DFT (PBE) gives ScAlNb2O8 (Cm, No. 8) a cell volume per atom of 13 Å3/atom. HSE06@PBE predicts that Mg3ZnO4 (Pm-3m, No. 221) has a calculated minimum vertical band gap of 5.169 eV. DFT (PBEsol) gives a sheet of TaSnS4 (-0.75% uniaxial strain in its plane, at right angles to a shortest lattice vector) a density of states within about 0.2 eV of the Fermi energy of 0.421 states/eV per atom, an elastic strain energy of 0.556 meV/atom and an in-plane uniaxial stress (+ tensile, − compressive) of -0.571 N/m. optB88-vdW gives Al6AsP2Sb3 (Cm) (+1.6% uniaxial strain along [001]) (remark: doubtful: it includes the strain energy of another functional's geometry) an elastic strain energy of 1.987 meV/atom. MACE-MPA-0 (machine-learned potential) predicts that InGaAlP3 (Cm, No. 8) (under biaxial strain of -0.8% in the (100) plane) has a cell volume per atom of 22 Å3/atom. r2SCAN meta-GGA predicts that Ba2BiNbO6 (Amm2, No. 38) has a cell volume per atom of 17 Å3/atom. PET-MAD-S 1.6+D3(BJ) (machine-learned potential) predicts that Zn2PI (R3m) has a C44 of 9.54 GPa. DFT (PBE) gives CdZnS2 (P-4m2) (-1.5% uniaxial strain along [100]) a cell volume per atom of 23 Å3/atom. DFT-LDA predicts that SnGeSe2 (Cmc2_1, No. 36) has a calculated minimum vertical band gap of 0.288 eV. HSE06 hybrid DFT gives Mo4S6SeTe (P3m1, No. 156) a calculated energy gap of 0.6 eV. DFT (PBE) predicts that CoCu2 (I4/mmm, No. 139) has an a-axis lattice constant of 2.493 Å, a unit cell dimension c of 11.23 Å, a crystal density of 8.849 g/cm3 and a mean nearest-neighbour distance of 2.493 Å. vdW-DF-cx predicts that an isolated sheet of VPt2Te6 has a magnetic moment of 0.2 Bohr magnetons per atom. r²SCAN+D3(BJ) gives Mo4Se3Te5 (Pm) (at 2 GPa) a cell volume per atom of 23 Å3/atom. PBE+D3 gives MgZn5O6 (Cm, No. 8) (uniaxial strain ε = -1.2% along [100]) a calculated energy gap of 1.3 eV. MACE-MPA-0 (machine-learned potential) gives LaFeSi (P4/nmm, No. 129) (uniaxial strain ε = -1% along [110]) (remark: without LO-TO splitting) a highest Γ-point phonon frequency of 348 cm^-1. DFT (PBEsol) predicts that o-HfO2 (Pca2_1, No. 29) (uniaxial strain ε = +1.6% along [010]) has a frequency of the lowest Γ-point optical mode (negative values denote imaginary frequencies) of 121.1 cm^-1, a direction-averaged optical dielectric constant of 5.079 and a n_avg (long-wavelength limit, mean over directions) of 2.254. Measurements on unstrained HfO2 (phase not stated) find an electronic permittivity of 4 (from refractive index squared) and a refractive index of 1.95 (infrared). WC predicts that GeSiC (P3m1, No. 156) has a calculated energy gap of 0.0 eV. GFN1-xTB (tight binding) gives alpha-Sn (Fd-3m, No. 227) a cell volume per atom of 34 Å3/atom. Experimentally, it has a volume of 34.19 Å³/atom (diffraction). r2SCAN meta-GGA predicts that Cu2InAl3 (Fmm2, No. 42) has a density of states within about 0.2 eV of the Fermi energy of 0.327 states/eV per atom. DFT-LDA predicts that Hf3VCN3 (I4mm, No. 107) (keeping the Hf3ZrCN3 lattice) has a density of states within about 0.2 eV of the Fermi energy of 0.477 states/eV per atom. CHGNet 0.3.0 (machine-learned potential) gives SnSiS2Se2 (C2, No. 5) (+4.5% (001) biaxial strain, out-of-plane dimension fixed) an elastic strain energy of 9.629 meV/atom and an average in-plane stress (tensile positive) of 1.068 GPa. PET-OMat-S (machine-learned potential) gives W2NiCuAl4 (P4/mmm, No. 123) (under biaxial strain of -0.8% in the (001) plane) an elastic strain energy of 2.182 meV/atom and an average in-plane stress (tensile positive) of -2.656 GPa. WC gives Li2Pd (P6/mmm, No. 191) an ab-plane ρ × λ of 19.90 10⁻¹⁶ Ω m² and a ρ_0λ along c of 7.243 10⁻¹⁶ Ω m². PBE+U gives LiAg2CrF6 (P2_1/c, No. 14) a largest atomic spin magnetic moment of 2.920 μB. PBE+D3(BJ) predicts that InGa3Se2S2 (P3m1) (+1% biaxial strain in the (0001) plane) has an a-axis lattice constant of 3.793 Å, a unit cell dimension c of 15.81 Å, a crystal density of 4.604 g/cm3, a mean nearest-neighbour distance of 2.470 Å, a minimum first-shell distance around Ga of 2.408 Å and a first-shell Ga bond distance (max.) of 2.618 Å. vdW-DF-cx predicts that 1T-PtSe2 (P-3m1, No. 164) (+2% (0001) biaxial strain, out-of-plane dimension fixed) (remark: without LO-TO splitting) has a highest Γ-point phonon frequency of 212 cm^-1. DFT (PBE) gives S (P3_121, No. 152) (remark: doubtful: it relaxed to a cell whose proportions differ from the given one's by over 8%) a frequency of the lowest Γ-point optical mode (negative values denote imaginary frequencies) of 53.89 cm^-1. DFT (PBEsol) predicts that Mo3Mn3Pt2 (P-6m2, No. 187) has a density of states within about 0.2 eV of the Fermi energy of 0.969 states/eV per atom. MACE-MPA-0 (machine-learned potential) gives LuNbO4 (Pmc2_1, No. 26) a cell volume per atom of 12 Å3/atom. DFT (PBEsol) gives Zn5S4Se (R3m, No. 160) (at 6 GPa) an a-axis lattice constant of 3.738 Å, a unit cell dimension c of 45.97 Å, a crystal density of 4.783 g/cm3, a mean nearest-neighbour distance of 2.279 Å, a minimum first-shell distance around S of 2.261 Å and a first-shell S bond distance (max.) of 2.281 Å. DFT (PBE) predicts that Ir2Pd (I4/mmm) (-1% uniaxial strain along [001]) has a cell volume per atom of 15 Å3/atom. PW91 gives an isolated sheet of YTeI (keeping the BiTeI lattice) (remark: doubtful) an ionisation energy of 6.4 eV.